* cubic barium stannate in No. 221: GGA-PBE volume 14.7 Å^3/atom; vs experiment: volume = 13.87 Å³/atom (diffraction)